| Compound | Space group | Case | Method | Remark | Result | experimental value |
|---|---|---|---|---|---|---|
| Zn2PtBaGe | No. 107 | - | HSEsol | - | calculated electronic band gap 0.00 eV | - |
| Bi2Se2Te | No. 71 | - | r²SCAN | - | calculated electronic band gap 0.66 eV | Bi2Se2Te (alloy, R-3m): band gap 0.25 eV (ARPES at 10-80 K) |
| Cr3Si-type V3As | - | - | r²SCAN | - | unit-cell edge length a 4.704 Å; ρ 7.265 g/cc; mean NN distance 2.422 Å | a = 4.75 Å (powder) |
| α-Ti | - | +4.5% [11-20]/[1-100] shear strain | WC | - | mean density of states in a window of roughly ±0.2 eV centred on EF 1.221 states/eV per atom; mean carrier speed at the Fermi energy 2.595 10⁵ m/s | - |
| Ga2ZnMgSr | No. 119 | 3 GPa | HISS | without LO-TO splitting | ω_max(Γ) 262 cm-1 | - |
| KCaCoH6 | F-43m | - | LAK | - | heat of formation -0.42 eV/atom | - |
| IrAlLi2O4 | No. 10 | -1% isotropic strain within the (100) plane | MACE-MPA-0 (machine-learned potential) | - | total energy per atom referenced to zero strain 2.207 meV per atom; avg. in-plane stress (+ = tension) -3.973 GPa | - |
| SnCdPb4S6 | No. 164 | - | B1WC | - | calculated min. direct gap 0.906 eV | - |
| K2CdThTe3S | Pm | - | HSE06 | doubtful: it includes the strain energy of another functional's geometry | heat of formation -1.24 eV/atom | - |
| AlRuW2 | No. 139 | - | PBEsol | without LO-TO splitting | ω_max(Γ) 328 cm-1 | - |
| Ni7Fe | No. 225 | cell parameters taken from FePd7 | MACE-MPA-0 (machine-learned potential) | without LO-TO splitting | ω_max(Γ) 89 cm-1 | - |
| ZrCo2Ge2 | No. 139 | +0.8% isotropic strain within the (110) plane | r²SCAN | - | mean atomic volume 14.5 Å3/atom | - |
| Bi3Mg4Cs | No. 123 | - | LDA | - | hole effective mass (harmonic mean over directions) 0.123 m_e | - |
| Mg2BaS3 | No. 164 | - | vdW-DF-cx | doubtful: it includes the strain energy of another functional's geometry | heat of formation -1.80 eV/atom | - |
| NaRhF6 | R-3 | - | r²SCAN | without LO-TO splitting | ω_max(Γ) 647 cm-1 | - |
| Cd5Hg3S5Se3 | No. 156 | cell parameters taken from Hg3Zn5S5Se3 | PBEsol | - | minimum optical phonon frequency ω_min at the Γ point (imaginary modes negative) -26.31 cm-1 | - |